Computed values

Experimentally, GaS (P63/mmc) has a volume of 21.57 Å³/atom (diffraction). Calculations on beta-GaS with vdW-DF-cx yield a volume of 22 Å³/atom.

Measurements on Ni2P (P-62m) find a formation enthalpy of -44 kcal/mol (298 K). With vdW-DF3-opt2, we obtain for hexagonal Ni<sub>2</sub>P a formation energy of -0.5 eV/atom.

With OFR2, we obtain for CsCl-type LuPd (space group Pm-3m) a magnetic moment of 0.0 μB/atom.

In the lab, LuFe2O4 (R-3m) shows a saturation moment per atom of 0.4143 μB (charge-ordered layered rhombohedral-derived, magnetisation). Calculations on rhombohedral LuFe<sub>2</sub>O<sub>4</sub> (space group R-3m) with BLYP (remark: in its own antiferromagnetic order) yield a magnetic moment of 0.0 μB/atom.

Measurements on ZnCO3 (R-3c) find a volume of 9.39 Å³/atom (diffraction). Calculations on smithsonite (ZnCO<sub>3</sub>) with BEEF-vdW yield a volume of 10 Å³/atom.

Calculations on tetragonal Co<sub>2</sub>B (space group I4/mcm) with DFT-LDA yield a formation energy of -0.3 eV/atom.

Experiment gives AlN (P63mc) a refractive index of 2.15 (infrared). With RPBE, we obtain for wurtzite AlN (remark: of the electrons alone, at long wavelengths) a refractive index of 2.14 and a birefringence of 0.0522.

As measured, CrS (C2/c) has an ordered moment of 3.4 μB (for Cr, 77 K). With DFT (PBEsol), we obtain for CrS (space group C2/c) a spin moment of Cr of 1.84 μB.

Experiment gives NaAl11O17 (P63/mmc) a band gap of 6.0 eV (β-alumina). Calculations on sodium β-alumina (NaAl<sub>11</sub>O<sub>17</sub>) with PBE+D3 yield a theoretical least direct gap of 4.61 eV.

With HSE06+D3, we obtain for Ba3ZnSb2O9 (space group P63/mmc) (remark: of the electrons alone, at long wavelengths) a refractive index of 1.94 and a birefringence of 0.0287.

When Cs4PbBr6 (R-3c) is measured, the volume is 42.74 Å³/atom (293 K, diffraction). Calculations on zero-dimensional perovskite Cs4PbBr6 (space group R-3c) with r2SCANh yield a volume of 44 Å³/atom.

Calculations on monoclinic Pr<sub>2</sub>Te<sub>4</sub>O<sub>11</sub> (space group C2/c) with HSE06 hybrid DFT (remark: 4f levels left out) yield a theoretical band gap of 4.8 eV.

Experiment gives Na2ZnGe2S6 (Cc) a band gap of 3.25 eV. With PBE0, we obtain for monoclinic Na<sub>2</sub>ZnGe<sub>2</sub>S<sub>6</sub> (space group Cc) a theoretical band gap of 4.2 eV.

As measured, NaSc(SeO3)2 (Pnma) has a volume of 14.24 Å³/atom (298 K, diffraction). With r2SCAN meta-GGA, we obtain for NaSc(SeO3)2 (space group Pnma) a volume of 14 Å³/atom.

With r2SCAN0, we obtain for hexagonal Laves phase NbFe<sub>2</sub> a spin moment of Nb of 0.72 μB and a spin moment of Fe of 3.25 μB.

Measurements on Cs2CdGe3S8 (P212121) find a volume of 28.32 Å³/atom (293 K, diffraction). With rVV10, we obtain for Cs2CdGe3S8 (space group P212121) a volume of 28 Å³/atom.

Measurements on IrS2 (Pnma) find a formation enthalpy of -33 kcal/mol (298 K). Calculations on orthorhombic IrS<sub>2</sub> (space group Pnma) with revPBE yield a formation energy of -0.3 eV/atom.

In experiments on CdS (F-43m), the volume is 24.81 Å³/atom (diffraction). Calculations on zincblende CdS with BLYP yield a volume of 28 Å³/atom.

With LAK, we obtain for cubic CoP<sub>3</sub> (space group Im-3) an elastic constant C33 of 296 GPa, an elastic constant C44 of 120 GPa and an elastic constant C66 of 120 GPa.

Calculations on ScSI (space group Pmmn) with DFT (PBE) yield a volume of 34 Å³/atom.

Measurements on Ca2MgSi2O7 (P-421m) find a volume of 12.81 Å³/atom (300 K, diffraction). With r2SCAN+D3, we obtain for åkermanite (Ca<sub>2</sub>MgSi<sub>2</sub>O<sub>7</sub>) a volume of 13 Å³/atom.

Experiment gives MgAl2O4 (Fd-3m) a = 8.08 Å (fcc, 298 K). With DFT (PBE), we obtain for MgAl2O4 spinel (space group Fd-3m) a lattice constant a of 8.169 Å.

Experimentally, YSb (Fm-3m) has a formation enthalpy of -53 kcal/mol (NaCl type). Calculations on rock-salt YSb (space group Fm-3m) with HSE06 hybrid DFT yield a formation energy of -1.4 eV/atom.

With LAK, we obtain for β-FeSO<sub>4</sub> a theoretical band gap of 1.2 eV.